First-principles data

A substitutional antimony impurity at the tellurium site (SbTe) (site 3 of 6) in BeCd3Mg2Te6 (P3m1) (doped with 16.7% antimony) was studied in BEEF-vdW (remark: doubtful), where its calculated widest gap near the Fermi level equals 0.258 eV. ordered In0.875Al0.125As0.625Sb0.375 (Pm) was studied in HSE12s, where its calculated widest gap near the Fermi level equals 0.358 eV and its calculated gap between filled and empty levels equals 0.358 eV. Within DFT-PBEsol, In7P6As (R3m) is found to have a calculated widest gap near the Fermi level of 0.284 eV and a calculated gap between filled and empty levels of 0.284 eV. Within DFT-HSE06, Al2Ru (I4/mmm) is found to have a calculated widest gap near the Fermi level of 0.448 eV and a calculated gap between filled and empty levels of 0.448 eV. In the lab, Al2Ru (Fddd) shows a band gap of 0.3 eV (polycrystal, 95% dense, Arrhenius fit of resistivity above 500 K). BeLa3CrS7 (P63) was studied in DD-r2SCANH (remark: not the ground state), where its calculated widest gap near the Fermi level equals 2.096 eV, its calculated gap between filled and empty levels equals 2.096 eV and its largest spin moment on one atom equals 2.941 μB. A substitutional calcium impurity at the magnesium site (CaMg) in wolframite-type magnesium molybdate (1 of 4 replaced) was studied in N12-SX, where its calculated widest gap near the Fermi level equals 4.222 eV and its calculated gap between filled and empty levels equals 4.222 eV. Measurements on undoped MgMoO4 (C2/m) find a band gap of 4.97 eV (single crystal, optical absorption edge). A substitutional antimony impurity at the selenium site (SbSe) (site 4 of 4) in Mg3Pb4S3Se4 (Cm) (1 of 12 replaced) was studied in N12 (remark: doubtful: the moment doesn't fit the electron count, so bands are partly filled on this k-mesh), where its calculated widest gap near the Fermi level equals 0.369 eV and its calculated gap between filled and empty levels equals 0.000 eV. A substitutional gallium impurity at the boron site (GaB) in a sheet of AgBSe2 (1 of 8 replaced) was studied in DFT-HSE06, where its calculated widest gap near the Fermi level equals 2.487 eV and its calculated gap between filled and empty levels equals 2.487 eV. Within DFT-PBEsol, neutral hydrogen in an interstitial position (H(i)) in defect chalcopyrite mercury thiogallate (calculated in a cell of 35 atoms) is found to have a calculated widest gap near the Fermi level of 1.591 eV and a calculated gap between filled and empty levels of 0.000 eV. As measured, undoped HgGa2S4 (I-4) has a band gap of 2.84 eV. Cs substituting for K in rhombohedral KNbO3 (R3m) (1 in 9) was studied in DFT-HSE06, where its calculated widest gap near the Fermi level equals 3.624 eV and its calculated gap between filled and empty levels equals 3.624 eV. Within DFT-HSE06, Ag substituting for Li in ferroelectric LiNbO3 (R3c) (1 in 8) is found to have a calculated widest gap near the Fermi level of 3.900 eV and a calculated gap between filled and empty levels of 3.900 eV. When undoped LiNbO3 (R3c) is measured, the band gap is 4.0 eV (approximate). Within HISS, a neutral Te-on-Se antisite in Rb3NbSe3Te (R3m) (32-atom cell) is found to have a calculated widest gap near the Fermi level of 2.690 eV and a calculated gap between filled and empty levels of 2.690 eV.